Calculations on a substitutional Ba impurity at the In site in bixbyite In2O3 (on the 8a site, fractional coordinates 0, 0, 0) with DD-RSH-CAM (remark: further charges may be stable) yield a zero phonon line (electron capture at charge 0) of 1.88 eV, a relaxation energy (electron capture at charge 0) of 1.45 eV, a mean phonon energy (electron capture at charge 0) of 42 meV, a lower bound on the Huang Rhys factor (electron capture at charge 0) of 34.1 and a classical barrier to nonradiative capture (electron capture at charge 0) of 0.03 eV.
With r2SCAN meta-GGA, we obtain for β-Li3TaO4 [C2/c] a volume of 9.3 Å³/atom. In the lab, it shows a volume of 9.39 Å³/atom (diffraction).